First-principles data

## hafnium gallium nitride (Hf3GaN) (Cmcm)
r²SCAN results
stiffness matrix element C44: 96.6 GPa
stiffness matrix element C55: 130 GPa
stiffness matrix element C66: 149 GPa

## potassium neptunium plutonium oxide (K4NpPu3O8) (R-3m)
r2SCAN shifted to the HSE06 gap results
calculated E_onset − E_g: 0.05 eV
direct absorption onset at α = 10 μm⁻¹: 2.45 eV
direct absorption coefficient at 589 nm: 4.7 per μm
limiting efficiency of a 0.5-micrometre-thick solar cell based on the direct absorption spectrum: 22.1 %

## rubidium barium manganese oxide (RbBaMnO4) (Pnma)
r2SCAN+U results
main component V_zz of the EFG tensor at Rb: 2.46 ×10²¹ V/m²
η_Q(Rb): 0.39
abs(C_Q) for Rb: 7.93 MHz
highest pure quadrupole resonance frequency of rubidium: 4.07 MHz
main component V_zz of the EFG tensor at Ba: -10.6 ×10²¹ V/m²
η_Q(Ba): 0.65

## Li2CuUS4 (P2/m)
r²SCAN results
magnetization M: 0.12 μB per atom

## calcium tin oxide (Ca2Sn3O8) (C2/m)
r2SCAN shifted to the HSE06 gap results
static refractive index n(0): 1.82
clamped-ion dielectric permittivity ε(∞): 3.32
n at 589 nm: 1.85
birefringence Δn at long wavelengths: 0.043
double refraction for 589 nm light: 0.044
reciprocal dispersive power: 41

## sodium disilicate (P21/c)
r²SCAN results
mean atomic volume: 13.5 Å^3/atom
observed: volume 13.64 Å³/atom (diffraction)

## hafnium silicide (Hf3Si) (I4/mmm)
r²SCAN results
Fermi-level density of states: 0.51 per eV per atom

## intermetallic LaIn2Sn (P4/mmm)
r²SCAN results
stiffness matrix element C11: 88.1 GPa
stiffness matrix element C12: 43.9 GPa
stiffness matrix element C13: 40.1 GPa
stiffness matrix element C33: 83.0 GPa
stiffness matrix element C44: 30.6 GPa
stiffness matrix element C66: 27.6 GPa

## Re2OCl8 (C2/m)
r2SCAN+rVV10 shifted to the HSE06 gap results
direct absorption onset at α = 10 μm⁻¹: 1.82 eV
direct absorption coefficient at 589 nm: 26 per μm
limiting efficiency of a 0.5-micrometre-thick solar cell based on the direct absorption spectrum: 31.3 %

## CaAgP3O9 (P-1)
r²SCAN results
stiffness matrix element C24: -2.6 GPa
stiffness matrix element C25: 0.6 GPa
stiffness matrix element C26: -2.2 GPa
stiffness matrix element C34: 2.9 GPa
stiffness matrix element C35: 8.7 GPa
stiffness matrix element C36: -5.1 GPa

## intermetallic Ca2Mg6Zn3 (P-62m)
r²SCAN results
spectral reflectance R(λ) at 450 nm: 67 %
spectral reflectance R(λ) at 550 nm: 75 %
spectral reflectance R(λ) at 633 nm: 85 %
spectral reflectance R(λ) at 650 nm: 86 %

## In3HfF9 (Cc)
r²SCAN results
calculated smallest direct gap: 2.64 eV
bandgap calculated with spin–orbit coupling (SOC): 2.45 eV

## double perovskite Ca2ScTaO6
HSE06 results
calculated smallest direct gap: 5.46 eV
bandgap calculated with spin–orbit coupling (SOC): 5.40 eV
calculated minimum vertical band gap in the presence of SOC: 5.40 eV

## U2(C2O4)F6·2H2O (C2/c)
r2SCAN+U results
calculated energy band gap: 1.93 eV

## rubidium gold iodide (Rb5Au2I) (I4/mcm)
r²SCAN results
total spin moment (SOC included): 0.78 μB per formula unit

## Ba3Bi2F (Cmcm)
r2SCAN+rVV10 results
number of electrons in occupied 5p states per Ba atom: 6.0
Ba 5p-band center vs. E_F (occupied states): -13.75 eV
number of electrons in occupied 6s states per Bi atom: 1.9
Bi 6s-band center vs. E_F (occupied states): -9.76 eV
number of electrons in occupied 6p states per Bi atom: 4.6
Bi 6p-band center vs. E_F (occupied states): -1.20 eV

## ScCoPdIn (F-43m)
r²SCAN results
absorption cross section per unit volume of a small sphere in water from 400 to 700 nm: 20 μm²/μm³
absorption cross section per unit volume of a small sphere in water from 700 to 1350 nm: 5.7 μm²/μm³

## YbPd2SiP (I4mm)
r²SCAN results
imaginary dielectric function ε_2 (interband only) at 3 eV: 8.4
imaginary dielectric function ε_2 (interband only) at 5 eV: 6.2

## Th2U2N7 (Fd-3m)
r²SCAN results
number of electrons in occupied 6d states per Th atom: 1.7
Th 6d-band center vs. E_F (occupied states): -2.58 eV
number of electrons in occupied 5f states per Th atom: 0.6
Th 5f-band center vs. E_F (occupied states): -1.32 eV
number of electrons in occupied 6d states per U atom: 1.9
U 6d-band center vs. E_F (occupied states): -3.17 eV

## barium strontium rhenium nitride (BaSrReN3) (P63/mmc)
r2SCAN shifted to the HSE06 gap results
direct absorption onset at α = 1 μm⁻¹: 3.92 eV
calculated E_onset − E_g: 0.34 eV
direct absorption onset at α = 10 μm⁻¹: 4.38 eV
direct absorption coefficient at 589 nm: 0.00 per μm
limiting efficiency of a 0.5-micrometre-thick solar cell based on the direct absorption spectrum: 0.2 %

## zirconium chromium cobalt carbide (Zr2Cr4Co3C3) (C2/c)
r²SCAN results
mean atomic volume: 11.7 Å^3/atom

## intermetallic VMnGa2 (P4/mmm)
r²SCAN results
magnetization M: 0.62 μB per atom

## intermetallic ScAg4Sn (P6/mmm)
r²SCAN results
main component V_zz of the EFG tensor at Sn: -30.1 ×10²¹ V/m²
η_Q(Sn): 0.00

## intermetallic ScHf2Fe9 (R-3m)
r²SCAN results
nearest-neighbour spacing d(Fe–Fe): 2.44 Å
nearest-neighbour Hf–Fe distance: 2.84 Å
nearest-neighbour Sc–Fe distance: 2.86 Å